| compound | space group | system | theory | remark | result | lab value |
|---|---|---|---|---|---|---|
| ordered Ga0.375Al0.625Sb0.875As0.125 | P1 | - | GGA-PBEsol | doubtful: it includes the strain energy of another functional's geometry | excess enthalpy over a mechanical mixture of Cm Ga3Al5Sb8 and Cm Ga3Al5As8 13.14 meV atom⁻¹ | - |
| wurtzite indium monoarsenide(11-20) surface | - | 4.3 Å thick film | PBEsol+D3(BJ) | - | E_vac − E_CBM 3.58 eV | InAs (zincblende, F-43m): electron affinity = 4.9 eV (298 K) |
| Be3ZnO4 | I-42m | Al incorporated on the Be sublattice (site 1 of 2), biaxial ε_∥ = +0.5% on (001), doping level 1/15 | GGA-PBE | - | calculated largest gap near E_F 4.105 eV; calculated energy gap between occupied and unoccupied states 0.000 eV | - |
| bismuth antimonate(010) surface | Cmmm | 11.2 Å thick film | PBE+D4 | doubtful: it includes the strain energy of another functional's geometry | surface energy per unit area 0.62 J/m^2 | - |
| ScInN2 | P4/mmm | - | GGA-PBE | - | crystal density 6.334 g/cm^3; average distance from each atom to its closest neighbor 2.299 Å; mean bond length at the Sc site for 6-fold coordination 2.309 Å; mean bond length at the In site for 6-fold coordination 2.309 Å | - |
| Zr2CN | C2/m | - | r²SCAN | - | DOS near E_F (about ±0.4 eV) 0.264 states/eV per atom | - |
| AgInSn(11-20) surface | P3m1 | 8.5 Å thick film | GGA-PBEsol | - | DOS near E_F (about ±0.2 eV) 0.520 states/eV per atom | - |
| Ca3MnO4(010) surface | C2/m | 5.0 Å thick film | PBE+U | doubtful: it includes the strain energy of another functional's geometry | surface energy per unit area 1.80 J/m^2 | - |
| Ta3W3Al2 | R32 | - | DFT-LDA | doubtful | DOS near E_F (about ±0.4 eV) 0.744 states/eV per atom | - |
| Si2C | Imm2 | - | GGA-PBE | - | cell parameter a 3.231 Å; b-axis length 10.14 Å; unit cell dimension c 4.807 Å; crystal density 2.874 g/cm^3; average distance from each atom to its closest neighbor 1.989 Å; minimum nearest-neighbour distance 1.925 Å | - |
| B2 nickel monoaluminide | Pm-3m | neutral vacancy on the Ni sublattice, supercell of 32 atoms | r²SCAN | - | DOS near E_F (about ±0.4 eV) 0.417 states/eV per atom | - |
| TiNbRu4Al2 | R-3m | neutral vacancy on the Ru sublattice (next to 4 Al, 3 Nb and 1 Ti), pure-element reservoirs, 32-atom supercell | r²SCAN | doubtful: it includes the strain energy of another functional's geometry | formation enthalpy 2.69 eV | - |
| zinc silicon nitride | R3m | - | GGA-PBE | - | lowest Γ-point phonon frequency excluding acoustic modes (imaginary reported as negative) 165.1 1/cm | - |
| Na3As-type trirubidium antimonide(0001) surface | - | 11.1 Å thick film | HSE06@PBE | - | E_vac − E_CBM 1.69 eV | Rb3Sb (cubic): electron affinity = 1.2 eV (p-type) |
| LiRuIn2(110) surface | Fm-3m | 6.8 Å thick film | PET-MAD-S 1.6 (machine-learned potential) | - | surface energy per unit area 1.03 J/m^2 | - |
| BN | P-6m2 | sheet, 3 layers | MS2 | - | average electron effective mass 0.50 m0 | - |
| ZrPdNi2Si4 | Pm | - | SCAN | - | DOS near E_F (about ±0.4 eV) 0.390 states/eV per atom | - |
| zinc-blende AlP | F-43m | (110) surface, 3.8 Å film | DFT-LDA | - | calculated min. direct gap 2.340 eV | bulk AlP (zincblende, F-43m): smallest direct gap = 3.62 eV (298 K) |
| MnCo3 | Pmmm | - | r²SCAN | - | magnetization M 2.15 Bohr magnetons per atom | Co0.75Mn0.25 (alloy, Fm-3m): saturation moment per atom = 0.5 μB (magnetisation) |
| Ga4TeSe2S | P3m1 | - | PBE+D3(BJ) | - | K_0 31 GPa | - |
| Pt2GeSi | P21/m | As substituting for Si, 1 in 8 | PET-OMat-S (machine-learned potential) | - | ΔE_sub 0.94 eV | - |
| ordered In0.25Al0.75As(010) surface | Cm | 6.1 Å thick film | GGA-PBEsol | - | valence band maximum below the vacuum level 5.28 eV | - |
| Ag2CuAl2(010) surface | Immm | 5.9 Å thick film | GGA-PBE | - | E_vac − E_F 4.32 eV | - |
| α-quartz SiO2 | P3121 | neutral O interstitial, 27-atom cell, O-rich | SevenNet-l3i5 (machine-learned potential) | - | formation enthalpy 2.29 eV | - |